Simulation summary

## YZrB4 in #71
PBE results
average volume per atom: 11.1 Å³/atom

## elemental antimony in #225
PET-OMat-S (machine-learned potential) results
average volume per atom: 27.4 Å³/atom
expt.: volume 24.49 Å³/atom (diffraction)

## ZrSnO4 in #51
PBEsol results
ΔEf: -2.40 eV per atom

## α-germanium(II) telluride, arsenic dopant on a tellurium site (As_Te), doped at 1 in 16, biaxially strained by +1% in the (0001) plane
optB88-vdW results
remark: doubtful: it includes the strain energy of another functional's geometry
substitutional energy: 0.83 eV

## GaAlAsP in #24
r2SCAN+D3(BJ)-ATM results
elastic-constant Debye temperature TD: 426.7 K

## AgTa2Sb3 in #115, platinum dopant on a silver site (Pt_Ag), sublattice concentration 1/4
r²SCAN results
mean density of states in a window of roughly ±0.4 eV centred on EF: 0.488 states/eV per atom

## ordered MoS0.25Se1.75 in #8, 2D sheet, thickness 1 layer
r2SCAN+rVV10 results
remark: doubtful
EA: 3.97 eV

## BiGaO3 in #161, neutral bismuth-on-gallium antisite (Bi_Ga), 30-atom supercell, referenced to the pure elements
PBE results
E_f: 3.32 eV

## NaAg2In3S6 in #12
PBEsol results
ρ_calc: 5.471 g/cm^3
average distance from each atom to its closest neighbor: 2.625 Å
lattice constant a: 6.528 Å
unit cell dimension b: 11.28 Å
lattice constant c: 6.728 Å
conventional unit-cell parameter β: 108.1 deg

## ordered AlTe0.5Se0.5 in #160, 2D sheet, 4 ML
PBEsol+D3(BJ) results
remark: doubtful
EA: 4.28 eV

## (100)-oriented yttrium orthotantalate surface in #4, film thickness 10.2 Å
PBE results
ionization energy: 6.91 eV

## alpha-AgF2 in Pbca, sheet, 1 layer
PBE+D3(BJ) results
mean density of states in a window of roughly ±0.2 eV centred on EF: 0.860 states/eV per atom

## (010)-oriented ordered In0.75Ga0.25Te surface in #2, film thickness 20.9 Å
PET-OMat-S (machine-learned potential) results
γ_surf: 0.23 J m⁻²

## In4NSb3 in #38, silicon dopant on an antimony site (Si_Sb) (site 2 of 2), x_Si = 16.7%
LDA results
lattice constant a: 4.057 Å
unit cell dimension b: 8.549 Å
lattice constant c: 12.43 Å
average distance from the dopant site to its 4 nearest neighbors: 2.560 Å
relative change in mean atomic volume: -3.691 %

## (100)-oriented GeSi2 surface in #12, film thickness: 17.5 Å, termination: H
MS2 results
ionization energy: 4.87 eV

## Ta2MoCo in Fm-3m
LDA results
theoretical band gap: 0.00 eV

## TaWMo in I4mm
PBEsol results
mean density of states in a window of roughly ±0.2 eV centred on EF: 0.378 states/eV per atom
avg. Fermi velocity vF: 8.218 10⁵ m/s

## GeSb2Se4, 2D sheet
rev-vdW-DF2 results
remark: doubtful
EA: 4.96 eV

## ε-indium(II) selenide in #187
PBE+D3(BJ) results
lattice constant a: 4.038 Å
lattice constant c: 16.61 Å
expt.: a = 4.005, c = 16.64 Å (X-ray diffraction)

## (010)-oriented Hg2ZnTe3 surface in #44, film thickness 13.3 Å
PBEsol results
ionization energy: 4.97 eV

## ordered RuGe0.5Si0.5 in #4
HSE06 results
remark: doubtful: the step to a band edge, which was taken from another method's bands, may not hold here
theoretical minimum direct band gap: 0.760 eV
expt.: RuGe0.5Si0.5 (alloy, P213): band gap 0.2 eV (electrical transport)

## GeSi11 in #156, aluminum dopant on a germanium site (Al_Ge), sublattice concentration 1/4
PBE results
remark: doubtful: the moment doesn't fit the electron count, so bands are partly filled on this k-mesh
net spin magnetization integrated over the cell: 0.555 μ_B
largest atomic spin magnetic moment: 0.088 μ_B

## Li2AlGaO4 in #7
r²SCAN results
theoretical band gap: 4.92 eV

## PdNiGeSi in #4, platinum dopant on a nickel site (Pt_Ni), sublattice concentration 1/8
r2SCAN+rVV10 results
mean density of states in a window of roughly ±0.4 eV centred on EF: 0.316 states/eV per atom

## MgSiO3 in C2/m, (100) surface, 6.3 Å film
PBE results
theoretical minimum direct band gap: 4.940 eV
expt.: bulk MgSiO3 (enstatite, Pbca): band gap 8.8 eV (300 K, normal-incidence specular reflectance)

## Fe4Pt4Ni3Pd in #1
EAM (force field) results
polycrystalline shear modulus in the Voigt-Reuss-Hill approximation: 49.31 GPa
polycrystalline Young's modulus (Hill): 136.2 GPa
highest Γ-point phonon frequency of the simulation cell: 268.9 cm-1
mixing energy relative to FePtNi and FePtPd in the Cm structure: 2.028 meV/atom
ν_VRH: 0.381
longitudinal acoustic velocity (polycrystalline average): 4.231 km s⁻¹

## (110)-oriented ordered Hf0.5Zr0.5O2 surface in #88, film thickness 5.4 Å
PET-OMat-S+D3(BJ) (machine-learned potential) results
γ_surf: 1.97 J m⁻²

## tungsten(IV) selenide, 2D sheet
HSE06@PBE results
EA: 3.08 eV

## Sn2GeSiO8 in #82
PBE0@PBE results
theoretical maximum gap around the Fermi energy: 4.127 eV
theoretical electronic gap between occupied and empty levels: 4.127 eV

## Mg4H2O5 in #164, 2D sheet, thickness 1 layer
PBE+D3(BJ) results
ΔEf: -2.34 eV per atom

## In2AlGaO6 in #146
r²SCAN results
theoretical band gap: 2.60 eV

## (100)-oriented Sc2AlN3 surface in #12, film thickness 13.8 Å
r²SCAN results
ionization energy: 4.22 eV